DFT results

Task: estimate the r2SCAN+rVV10 result for a neutral vacant Se site ($\mathrm{Va_{Se}}$) in Ag$_2$CdSiSe$_4$ in I$\bar{4}$2m.
Answer: change in net magnetic moment per vacancy 0.00 μB

Task: estimate the derived from HSE06, and from the study of doping limits (r2SCAN, against HSE06's band edges) result for strontium lutetium sulfide (SrLu$_2$S$_4$) in Pnma.
Answer: energy difference between the n-type and p-type doping limits 2.93 eV

Task: estimate the r2SCAN meta-GGA result for sodium indium sulfide (Na$_5$InS$_4$) in P2$_1$/m.
Answer: computed minimum vertical gap between the valence and conduction bands 2.60 eV

Q: What does DFT-LDA give for LiRu$_3$Al$_4$ intermetallic in Pmmm?
A: The E$_f$ is -0.59 eV/atom.

Task: estimate the r2SCAN meta-GGA result for Nb$_6$RhAu intermetallic in Pm$\bar{3}$.
Answer: incompressibility 203 GPa

Task: estimate the r2SCAN meta-GGA result for interstitial S in Hf2V2C3 in C2/m.
Answer: binding energy (BE) of one additional S atom -0.45 eV, relaxation volume Ω$_{rel}$ of an interstitial sulfur atom 13.7 Å³ and ΔM$_{tot}$ of the cell on adding one S atom 0.00 μB

Experiment gives CoAs2O6 (P-31m) an ordered moment of 2.66 μB (for Co, low-temperature neutron powder diffraction).
Task: estimate the r2SCAN+U result for CoAs$_2$O$_6$ in P$\bar{3}$1m.
Answer: maximum magnetic moment on an individual atom 2.67 μB, J$_s$ 0.00 T and energy of the lowest non-ferromagnetic order relative to the ferromagnetic state -7 meV per magnetic atom

Q: What does r2SCAN+rVV10 give for thallium telluride (Tl$_2$Te$_5$) in C2/m?
A: The atomic volume is 35.1 Å³ per atom.

Task: estimate the r2SCAN+rVV10 result for Zr$_4$TiSiSb$_2$ in I4/mcm.
Answer: G 69 GPa and Young's modulus 176 GPa

Task: estimate the r2SCAN+rVV10 result for a (010) slab of SrY$_2$Si$_3$O$_{10}$ in P$\bar{1}$ (atoms: as cut).
Answer: ionization potential (semilocal DFT) 6.34 eV and EA (semi-local DFT) 0.63 eV

Task: estimate the r2SCAN meta-GGA result for a (21$\bar{3}$0) slab of copper gold gallium oxide (CuAuGa$_2$O$_4$) in P$\bar{6}$m2.
Answer: E$_{surf}$ 1.10 J/m^2

Task: estimate the r2SCAN meta-GGA result for C49 TiGe$_2$.
Answer: E$_f$ -0.40 eV/atom

Experiment gives LaAlO3 (Pm-3m) a volume of 11.08 Å³/atom (diffraction).
Task: estimate the r2SCAN meta-GGA result for cubic LaAlO$_3$ in Pm$\bar{3}$m.
Answer: atomic volume 10.9 Å³ per atom

Task: estimate the r2SCAN meta-GGA result for PrCoAl$_4$ intermetallic in Pmma.
Answer: G 69 GPa and Young's modulus 166 GPa

Q: What does r2SCAN meta-GGA give for indium zirconium nitride (InZr$_4$N$_3$) in P6$_3$/mmc?
A: The incompressibility is 184 GPa.

Task: estimate the r2SCAN+rVV10 result for CsTl$_4$Bi$_2$ intermetallic in P4$_2$/mnm.
Answer: magnetization M 0.00 μ_B/atom

Task: estimate the r2SCAN meta-GGA result for a (211) slab of yttrium antimonide (Y$_4$Sb$_3$) in I$\bar{4}$3d.
Answer: E$_{surf}$ 1.00 J/m^2

Task: estimate the r2SCAN+rVV10 result for potassium palladium sulfide (K$_2$PdS$_2$) in Immm (anion: S).
Answer: hydrolysis energy (forming H$_2$S) 0.24 eV per H₂O

Q: What does r2SCAN+rVV10 give for AlSbO3 in R3m?
A: The magnetization M is 0.00 μ_B/atom.

Q: What does r2SCAN meta-GGA give for RbPrB$_{12}$Cl in Imm2 (treated as non-magnetic)?
A: The atomic volume is 11.6 Å³ per atom.

Q: What does DFT (PBEsol) give for scandium nickel silicide (Sc$_2$Ni$_2$Si) in Immm?
A: The G is 48 GPa and the Young's modulus is 128 GPa.

Task: estimate the r2SCAN meta-GGA result for palladium nitride (Pd$_{16}$N) in Im$\bar{3}$m.
Answer: atomic volume 14.6 Å³ per atom

Task: estimate the HSE06 hybrid DFT result for strontium copper sulfide (SrCu$_2$S$_2$) in I4$_1$/amd.
Answer: computed minimum vertical gap between the valence and conduction bands 3.07 eV

Q: What does r2SCAN meta-GGA give for YCd$_2$Sn intermetallic in P4/mmm?
A: The mass density is 7.55 g/cm3, the formation energy with respect to competing phases is -9 meV per atom, the E$_{coh}$ is 2.84 eV/atom and the N(E$_F$) is 0.30 per eV per atom.